Simulation summary

Calculations on B6N5P (Pmm2) with DFT-PBEsol yield an average volume per atom of 6.7 Å³/atom. With DFT-HSE06, we obtain for NbAl2 (Cmmm) a near-Fermi-level density of states (DOS, window half-width ≈ 0.2 eV) of 0.285 states/eV per atom. Calculations on Zr5Ag (P4/mmm) with WC yield a near-Fermi-level density of states (DOS, window half-width ≈ 0.2 eV) of 1.127 states/eV per atom. With DFT-r2SCAN, we obtain for Ir2SbAsTe2 (Pm) a near-Fermi-level density of states (DOS, window half-width ≈ 0.4 eV) of 0.062 states/eV per atom, a highest zone-center phonon frequency of the computed cell of 249.0 1/cm and a mixing energy relative to IrAsTe and IrSbTe in the Pmn21 structure of 23.79 meV atom⁻¹. Calculations on CuO (P42/mmc) with DFT-HSE06 yield an average volume per atom of 10.9 Å³/atom. In experiments on CuO (C2/c), the volume is 10.13 Å³/atom (diffraction). Calculations on TiRuNiAl (F-43m) with DFT-PBEsol yield an average volume per atom of 13.1 Å³/atom. With DFT-r2SCAN, we obtain for SrNiGaGe2 (I4mm) a mass density of 6.297 g/cm^3, a mean nearest-neighbor separation of 2.557 Å, a cell length a of 4.360 Å, a c lattice constant of 10.03 Å and an average distance from the Ga site to its 5 nearest neighbors of 2.657 Å. Calculations on TiPdAu (I4mm) (-1% biaxial strain in the (110) plane) with DFT-HSE06 yield a minimum optical phonon frequency ω_min at the Γ point (imaginary modes negative) of 133.4 1/cm. With vdW-DF3-opt2, we obtain for HfNbO4 (I-4m2) (under an applied pressure of 8 GPa) an average volume per atom of 12.9 Å³/atom. Calculations on SrCaAl4O8 (F-43m) with DFT-PBEsol yield an E_f of -2.91 eV per atom. Calculations on Cs2PtF6 (caesium hexafluoroplatinate(IV)) (Fm-3m) with DFT-HSE06 yield a calculated Eg of 5.04 eV. Calculations on HfIr2Ga (I4/mmm) (-0.8% biaxial strain in the (001) plane) with PET-OMat-S (machine-learned potential) yield an energy difference ΔE with respect to the unstrained lattice of 1.739 meV atom⁻¹ and an average in-plane normal stress (+ tensile, − compressive) of -2.208 GPa. Calculations on CdHgSTe (R3m) (-1.2% biaxial strain in the (10-10) plane) with DFT-r2SCAN (remark: without LO-TO splitting) yield a highest-frequency Γ mode without LO–TO splitting of 286 1/cm. Calculations on W3TiRh2 (Fmm2) with r²SCAN+SOC (remark: doubtful: it includes the strain energy of another functional's geometry) yield an E_f of 0.02 eV per atom. With rVV10, we obtain for Hf3PtS3Se5 (P3m1) (-1% biaxial strain parallel to (0001)) an average volume per atom of 23.4 Å³/atom. Calculations on Sc2CrN3 (C2/m) with DFT-r2SCAN yield an E_f of -1.71 eV per atom.